First-principles data

formula; space group; case; functional; result; experimental value
CaP₂Zn₂; P3̄m1; 10 GPa; LDA; average volume per atom 16.3 Å3/atom; CaP2Zn2 (P-3m1) at ambient pressure: volume 19.31 Å³/atom (diffraction)
full-Heusler Pd₂ScSn; -; -; LDA; "DOS within ~0.2 eV of EF 0.478 states/eV per atom; average Fermi velocity 4.890 10⁵ m/s; Hill shear modulus 35.84 GPa; VRH-averaged elastic modulus E 99.80 GPa; elastic constant C11 171.1 GPa; elastic constant C12 146.4 GPa"; -